{"formula": "SrTiO3", "sg": "Amm2, no. 38", "xc": "DFT (PBEsol)", "density [g/cm³]": 5.154, "mean distance to the nearest neighbour [Å]": 2.062, "lattice constant a [Å]": 3.889, "lattice constant b [Å]": 5.511, "lattice constant c [Å]": 5.517, "shortest distance from Ti to another atom [Å]": 1.895, "experiment": "SrTiO3 (isometric, Pm-3m): density 5.13 g/cm³ (single crystal)"}
{"formula": "SnGeO4", "sg": "Pnc2, no. 30", "xc": "HSE03", "calculated smallest direct gap [eV]": 2.478}
{"formula": "rock-salt NbN", "xc": "DFT (PBEsol)", "bulk modulus [GPa]": 338, "experiment": "bulk modulus 319 GPa (on a polycrystal)"}
{"formula": "In3GaTe2S2", "sg": "P3m1, no. 156", "case": "(0001) in-plane biaxial strain of +1.5%", "xc": "PBE+D3(BJ)", "remark": "doubtful: the gap is so narrow that the bands may be inverted", "mean electron mass [electron masses]": 0.10}
{"formula": "ZnAl2SiO6", "sg": "P-3m1, no. 164", "case": "at 1.5 GPa", "xc": "HSE06@PBE", "calculated band gap [eV]": 2.6}
{"formula": "cubic Rb2Se", "case": "(110) in-plane biaxial strain of +2.4%", "xc": "GW (G₀W₀@PBE)", "calculated smallest direct gap [eV]": 3.391}
{"formula": "Ga3AlAs4", "sg": "Pm, no. 6", "xc": "DFT (PBEsol)", "shortest distance from Ga to its first shell of neighbours [Å]": 2.459, "longest distance from Ga to its first shell of neighbours [Å]": 2.473}
{"formula": "Mg4Ga2O7", "sg": "P63/mmc", "case": "at 4 GPa", "xc": "MACE-MPA-0 (machine-learned potential)", "volume [Å³ per atom]": 11}
{"formula": "Sn2S2SeTe", "sg": "P3m1, no. 156", "case": "(0001) in-plane biaxial strain of +2%", "xc": "DFT (PBE)", "calculated band gap [eV]": 0.0}
{"formula": "NaLiCu2Se2", "sg": "P4mm, no. 99", "case": "+3% strain along [001], no Poisson relaxation", "xc": "MACE-MPA-0 (machine-learned potential)", "remark": "without LO-TO splitting", "top optical phonon [cm⁻¹]": 229}
{"formula": "trigonal GeSb4Te7", "case": "(0001) in-plane biaxial strain of +2%", "xc": "r2SCAN+rVV10", "calculated band gap [eV]": 0.2, "experiment": "GeSb4Te7 (amorphous): optical gap 0.5 eV (film, optical transmission)"}
{"formula": "CrOBr", "case": "free-standing 2D crystal, biaxial in-plane strain ε = -3%", "xc": "optB86b-vdW", "ionization potential [eV]": 5.0}